DFT results

Formula; Space group; System; Method; Remark; Result; observed
SnGe2ZnO4; Pm; -; rVV10; -; "hole eff. mass (directional harmonic avg.) 0.631 m0; arithmetic mean of the Voigt and Reuss shear moduli 16.32 GPa; VRH Young's modulus 41.00 GPa; maximum phonon frequency at Γ (simulation cell) 593.8 1/cm; enthalpy of mixing ΔH_mix from the Pm end members Sn3ZnO4 and Ge3ZnO4 0.777 meV atom⁻¹; ν_VRH 0.256"; -
CuCd2InS4 (copper cadmium indium sulfide); #121; -; HSE06; -; atomic volume 23.6 Å^3/atom; -
Pt4Cu2Al9; P3m1; -; BEEF-vdW; -; mean density of states in a window of roughly ±0.4 eV centred on EF 0.204 states/eV per atom; -
Mo-Ir-Rh compound Mo2Ir3Rh3; #187; neutral N interstitial defect (N_{i}), 24-atom cell, from the pure elements; HSE06; doubtful: it includes the strain energy of another functional's geometry; E_form 2.18 eV; -
In4N3As; #156; neutral In-site vacancy (VIn) (site 3 of 4), 32-atom cell; PBEsol; -; calculated energy gap between occupied and unoccupied states 0.000 eV; -
ordered CdS0.5Se0.5; #160; neutral Cd-site vacancy (VCd) (site 4 of 8), 48-atom cell, from the pure elements; r²SCAN+rVV10; doubtful: it includes the strain energy of another functional's geometry; E_form 3.98 eV; -
MnMg4STe4; #82; (100) face, 14.7 Å film; PBEsol; -; electron affinity 4.20 eV; -
Y2C (yttrium carbide); -; (001) thin film, about 8 Å thick, with Lu for the outermost Y; MS0; -; vacuum work function 2.85 eV; -
CdI2-type PdTe2; -; I dopant on a Te site (ITe), 5.56% I; PBEsol; -; mean density of states in a window of roughly ±0.4 eV centred on EF 0.487 states/eV per atom; -
Mg2AsN3; #36; -; vdW-DF-cx; -; "calculated largest gap near EF 2.814 eV; calculated energy gap between occupied and unoccupied states 2.814 eV"; -
KAuBr3 (potassium gold bromide); -; (100) thin film, about 11 Å thick (on the ordered crystal's own axes), with Cl for the outermost Br; r2SCAN; -; electron affinity 5.06 eV; -
Ti3Ir; Fm-3m; neutral B interstitial, 32-atom cell; HSE06; -; mean density of states in a window of roughly ±0.4 eV centred on EF 0.936 states/eV per atom; -
Sr-Au-Al compound Sr3Au4Al2; #12; (010) face, 4.6 Å film; HISS; doubtful: it includes the strain energy of another functional's geometry; E_surf 0.81 J/m^2; -
Sc-Cu-Sn compound Sc3Cu4Sn2; #157; Pt dopant on a Cu site (PtCu) (9-fold site), 1 in 12; MACE-MPA-0 (machine-learned potential); -; ΔE_sub -1.41 eV; -
chalcopyrite SnCdSb2; -; (110) face, 9.2 Å film; HISS+SOC; -; calculated E_gap 0.75 eV; -
Mg6RhBi2; P-62m; (10-10) surface, 7.0 Å film; r²SCAN+SOC; doubtful: it includes the strain energy of another functional's geometry; E_surf 0.47 J/m^2; -
LaI3 (lanthanum iodide); #63; freestanding sheet, 1 layer; HISS; -; calculated E_gap 3.37 eV; bulk LaI3 (Cmcm): band gap = 3.3 eV
Ba3Ga3Si2NbO14; P321; Y substituting for Ba, 1 in 6; r2SCAN; -; "calculated largest gap near EF 4.162 eV; calculated energy gap between occupied and unoccupied states 0.000 eV"; -
ZrMoGe (zirconium molybdenum germanide); #62; (010) face, 3.5 Å film; r²SCAN+SOC; -; vacuum work function 3.82 eV; -
Ti2V3Mo2; C2/m; -; PBEsol; -; atomic volume 14.4 Å^3/atom; -
ScRh2Si2; I4/mmm; (100) surface, 7.9 Å film; r²SCAN+rVV10; doubtful: it includes the strain energy of another functional's geometry; E_surf 2.36 J/m^2; -
Ti-Mn-Rh compound TiMnRh2; #123; (110) face, 4.3 Å film; HSE06; doubtful: it includes the strain energy of another functional's geometry; E_surf 2.04 J/m^2; -
Hf3Zr3AuSb2 (hafnium zirconium gold antimonide); #189; (10-10) face, 6.7 Å film; PBEsol; -; mean density of states in a window of roughly ±0.2 eV centred on EF 1.373 states/eV per atom; -
BaSnO3 (barium tin oxide); #123; neutral O-site vacancy (VO) (site 1 of 2), under -3% of biaxial strain in the (001) plane, 30-atom cell, from the pure elements; r²SCAN+D3(BJ); doubtful: it includes the strain energy of another functional's geometry; E_form 4.56 eV; -